{"compound": "Cs2Cu2ZrTe4", "space_group": "C222", "method": "r2SCAN", "heat of formation [eV atom⁻¹]": -0.9}
{"compound": "beta-GaO(OH)", "space_group": "Pmn21", "method": "r2SCAN", "heat of formation [eV atom⁻¹]": -1.7, "experiment": "GaO(OH) (Pnma): formation enthalpy = -705.1 kJ/mol (powder, from solubility measurements and heat-capacity entropy)"}
{"compound": "HfAu3", "space_group": "P63/mmc", "method": "r2SCAN", "heat of formation [eV atom⁻¹]": -0.4}
{"compound": "DyCo3B2", "space_group": "P6/mmm", "method": "r2SCAN", "heat of formation [eV atom⁻¹]": -0.4}
{"compound": "BaNH", "space_group": "Ibam", "method": "r²SCAN+rVV10", "heat of formation [eV atom⁻¹]": -0.8, "experiment": "BaNH (Fm-3m): formation enthalpy = -53.8 kcal/mol (298 K)"}
{"compound": "YPtSi", "space_group": "Pnma", "method": "r2SCAN", "heat of formation [eV atom⁻¹]": -1.3}
{"compound": "BaAg2ZrTe4", "space_group": "I-42m", "method": "r2SCAN", "heat of formation [eV atom⁻¹]": -0.8}
{"compound": "SnRu6Mo12Se24", "space_group": "P-1", "method": "r²SCAN+rVV10", "heat of formation [eV atom⁻¹]": -0.6}
{"compound": "Sm3Sc3Pd2Au", "space_group": "P-62m", "method": "r2SCAN", "heat of formation [eV atom⁻¹]": -0.6}
{"compound": "BaRh2B2", "space_group": "Fddd", "method": "r2SCAN", "heat of formation [eV atom⁻¹]": -0.5}
{"compound": "ScZrV2Si2", "space_group": "P4mm", "method": "r2SCAN", "heat of formation [eV atom⁻¹]": -0.7}
{"compound": "Pb2CdF6", "space_group": "P21/c", "method": "r2SCAN", "heat of formation [eV atom⁻¹]": -2.5}
{"compound": "CaLa2PtGe2", "space_group": "Pnma", "system": "non-spin-polarized", "method": "r2SCAN", "heat of formation [eV atom⁻¹]": -1.0}
{"compound": "CsSnI3", "space_group": "Cmcm", "method": "r²SCAN+rVV10", "heat of formation [eV atom⁻¹]": -1.1}
{"compound": "Ac4Ir16B16H", "space_group": "P1", "system": "no spin", "method": "r2SCAN", "heat of formation [eV atom⁻¹]": -0.5}
{"compound": "CsScTe2", "space_group": "R-3m", "method": "r²SCAN+rVV10", "heat of formation [eV atom⁻¹]": -1.5}
{"compound": "ReAlSi", "space_group": "P4/nmm", "method": "LDA", "heat of formation [eV atom⁻¹]": -0.5}
{"compound": "RbCdAs", "space_group": "P63/mmc", "method": "r2SCAN", "heat of formation [eV atom⁻¹]": -0.5}
{"compound": "La2BiO4Cl", "space_group": "P4/mmm", "method": "r2SCAN", "heat of formation [eV atom⁻¹]": -2.7}
{"compound": "Ba4Ge4H", "space_group": "Pmmn", "method": "r²SCAN+rVV10", "heat of formation [eV atom⁻¹]": -0.7}
{"compound": "Tl4Al2O5", "space_group": "C2", "method": "HSE06", "heat of formation [eV atom⁻¹]": -1.7}
{"compound": "NdRhSn2", "space_group": "Cmcm", "method": "r2SCAN", "heat of formation [eV atom⁻¹]": -0.8}
{"compound": "NaZnAsO4", "space_group": "P63", "method": "HSE06+D3", "heat of formation [eV atom⁻¹]": -1.6}
{"compound": "RbAcS2", "space_group": "R-3m", "method": "r2SCAN", "heat of formation [eV atom⁻¹]": -2.2}